DFT results

| Compound | Symmetry | Case | expt. | Functional | Remark | Result |
|---|---|---|---|---|---|---|
| trigonal ordered In0.5Ga0.5P0.5As0.5 | P3m1 | +1% biaxial strain in the (11-20) plane | - | PET-OMat-S+D3(BJ) (machine-learned potential) | - | E_strain 1.881 meV per atom; direction-averaged in-plane stress σ_ip (positive for tension) 1.260 GPa |
| rhombohedral KNbO3 | - | -1% biaxial strain in the (0001) plane | - | DFT-PBE | doubtful | hole eff. mass (directional harmonic avg.) 1.776 m0 |
| trigonal CaMg2Bi2 | P-3m1 | -1.5% uniaxial strain along [11-20] | - | SevenNet-0 (machine-learned potential) | - | softest optical mode frequency at q = 0 (negative if unstable) 50.26 cm^-1 |
| rutile MnF2 | P42/mnm | - | - | PBE+U | - | softest optical mode frequency at q = 0 (negative if unstable) -78.25 cm^-1 |
| trigonal Zr10AlIn6Sn | P-31m | - | - | vdW-DF-cx | - | density of states within about 0.4 eV of the Fermi energy 0.982 states/eV per atom |
| fcc Ni | - | - | bulk modulus = 186 GPa | MACE-MPA-0 (machine-learned potential) | - | compression modulus 216 GPa |
| CoCrS2Br2 | - | two-dimensional crystal, +1% biaxial strain in its plane | - | PET-OMat-S (machine-learned potential) | - | E_strain 1.639 meV per atom; avg. in-plane σ_2D (tension > 0) 0.962 N/m |
| tetragonal MgGeN2 | I-42d | - | - | DFT-PBEsol | - | v_L (polycrystal) 7.721 km s⁻¹; transverse wave speed c_T in a polycrystalline solid 4.242 km s⁻¹; Debye temperature from elastic wave velocities 619.2 K |